The neutral point defect Ar_i in In3ZnAsSe4 (P1, triclinic) (supercell of 36 atoms) was studied in RS-DDH+SOC, where its computed largest E_g near the Fermi energy equals 1.551 eV and its computed highest occupied to lowest unoccupied eigenvalue gap equals 1.551 eV.
titanite-type AlCaSiO4F was studied in mBJ, where its hole effective mass (harmonic mean over directions) equals 3.193 mₑ.
Within DD-PBE0, Al4SrBaO8 (P-31m, trigonal) is found to have a computed largest E_g near the Fermi energy of 7.848 eV and a computed highest occupied to lowest unoccupied eigenvalue gap of 7.848 eV.
The (11-20) surface of ScSnO2 (R-3m) (8.0 Å film) was studied in MACE-MPA-0 (machine-learned potential), where its surface formation energy equals 1.00 J m-2.
Within r2SCAN+D3(BJ)-ATM, Zr3V2C5 (C2/m) is found to have an average DOS within approximately ±0.4 eV of the Fermi level of 0.392 states/eV per atom.
Ga5Sc7Ge6O30 (P1, triclinic) was studied in MACE-MPA-0 (machine-learned potential), where its cell volume per atom equals 12.4 A^3/atom.
The (001) surface plane of In6Zr5Y (Immm, orthorhombic) (13.4 Å thick) was studied in DFT-PBEsol, where its work function equals 3.98 eV.
The (110) surface plane of Al3IrFe2 (P4/mmm, tetragonal) (8.2 Å thick) was studied in PBEsol+DMFT, where its long-time d-shell moment in the paramagnet (maximum over sites) equals 1.708 μB, its largest instantaneous d-shell magnetic moment equals 2.210 μB and its quasiparticle mass renormalization equals 2.879.
Co substituting for Ge (site 1 of 2) in Ge3Te4 (R-3m) (1 in 12) was studied in DFT-HSE06 (remark: doubtful: it includes the strain energy of another functional's geometry), where its substitution energy E_sub equals -0.88 eV.
The point defect Fe_V (site 1 of 2) in Ga2RuV5 (P-4m2, tetragonal) (substituted fraction x = 1/20) was studied in vdW-DF2, where its average DOS within approximately ±0.4 eV of the Fermi level equals 1.048 states/eV per atom.
Within r2SCAN+SOC, the (100) surface plane of Pt2ZrSi2 (P4/nmm, tetragonal) (3.9 Å thick) (remark: doubtful) is found to have an average DOS within approximately ±0.2 eV of the Fermi level of 0.606 states/eV per atom.
Within DFT-PBEsol, the point defect Nb_V in V2Ta Laves phase (Fd-3m, cubic) (substituted fraction x = 1/16) is found to have a substitution energy E_sub of 0.36 eV.
HfZrNi3 (Cmc21) was studied in PET-OMat-S (machine-learned potential), where its heat of formation equals -0.42 eV/atom.
Within EAM (force field), the (100) surface plane of D022 Ni3Mo (3.5 Å thick) is found to have a surface formation energy of 1.88 J m-2.
The (100) surface plane of Cu2PtFe (I-4m2, tetragonal) (5.5 Å thick) was studied in r2SCAN+rVV10, where its average DOS within approximately ±0.2 eV of the Fermi level equals 0.648 states/eV per atom, its near-E_F spin polarization equals -45.22 % and its largest atomic spin magnetic moment equals 3.474 μB.
Within DFT-HSE06, the point defect As_P (4-fold site) in magnesium tetraphosphide (P-1, triclinic) (substituted fraction x = 1/24) (remark: doubtful: the cell isn't fully relaxed) is found to have a computed largest E_g near the Fermi energy of 1.143 eV and a computed highest occupied to lowest unoccupied eigenvalue gap of 1.143 eV.
Within DFT-r2SCAN, the (110) surface plane of Nb2LaO6 (C2/m, monoclinic) (7.3 Å thick) is found to have a computed lowest direct band-gap energy E_dir of 1.273 eV.
Within PBEsol+DMFT, the point defect Ag_Ni (next to 4 Mn, 4 Ni and 4 Pt) in Ni4Pt3Co2Mn3 (P4mm, tetragonal) (Ag doping level: 12.5%) is found to have a long-time d-shell moment in the paramagnet (maximum over sites) of 3.791 μB and a largest instantaneous d-shell magnetic moment of 3.908 μB.
diantimony trisulfide (P-1, triclinic) was studied in r2SCAN+D3(BJ), where its cell volume per atom equals 28.2 A^3/atom. In the lab, Sb2S3 (Pnma) shows a volume of 24.30 Å³/atom (diffraction).
Within DFT-HSE06, the (001) surface plane of Pd4SrSi2 (P42/mnm, tetragonal) (7.5 Å thick) is found to have an average DOS within approximately ±0.2 eV of the Fermi level of 0.286 states/eV per atom.
The neutral point defect Va_Si in TiHf2Si2 (P4/mbm, tetragonal) (supercell of 30 atoms) was studied in DFT-PBEsol, where its average DOS within approximately ±0.4 eV of the Fermi level equals 0.882 states/eV per atom.
The (10-10) surface of ReB2-type RuB2 (P63/mmc) (10.0 Å film) was studied in DFT-r2SCAN, where its work function equals 4.95 eV.
Within DFT (LDA), a film with its surfaces parallel to the (110) planes of NbTi (thickness ≈ 14 Å, Fe substituted for the outermost Nb) is found to have an average DOS within approximately ±0.2 eV of the Fermi level of 1.655 states/eV per atom, a near-E_F spin polarization of -5.85 % and a largest atomic spin magnetic moment of 0.878 μB.
The (0001) surface of Pd3In (P63/mmc) (15.9 Å film) was studied in DFT-HSE06 (remark: doubtful: it includes the strain energy of another functional's geometry), where its surface formation energy equals 1.21 J m-2.